Computed values

| Formula | Space group | System | Theory | Computed E_gap [eV] | expt. |
|---|---|---|---|---|---|
| rhombohedral ordered ScAs0.5Sb0.5 | R-3m | - | PBEsol | 0.0 | - |
| BaAg2SbAs | I4mm | 1 + 1 superlattice | HSE12s | 0.0 | - |
| monoclinic ordered Mo0.5W0.5Si0.5Ge1.5 | Cm | SL with (m, n) = (2, 2) | PBEsol | 0.0 | - |
| Cs2TeSeS4 | P1 | - | GW (G0W0 from r2SCAN) | 2.2 | - |
| tetragonal Ca2MoO8Se | I-4 | SL with (m, n) = (1, 1) | PBEsol | 3.8 | - |
| cubic BiNaSrZn | F-43m | - | HSE06 | 0.4 | - |
| Eu4As2O | I4/mmm | - | PBEsol+SOC | 0.0 | - |
| orthorhombic Al3CuPt2Rh2 | Pmmm | SL with (m, n) = (1, 1) | PBEsol | 0.0 | - |
| trigonal ordered Sr0.5Ca0.5AuBi | P3m1 | SL with (m, n) = (2, 2) | HSE06 | 0.0 | - |
| Nb2Ir3Ru3 | P-6m2 | 1 + 1 superlattice | HISS+SOC | 0.0 | - |
| tetragonal Ca2O6SiZr | P4/mmm | SL with (m, n) = (1, 1) | SOGGA11-X | 7.5 | - |
| orthorhombic CuO2Sr | - | - | HISS | 0.0 | optical gap 1.42 eV (roughly, for light polarised along the Cu–O chains, at 300 K, by optical absorption and photoreflectance, on a single crystal) |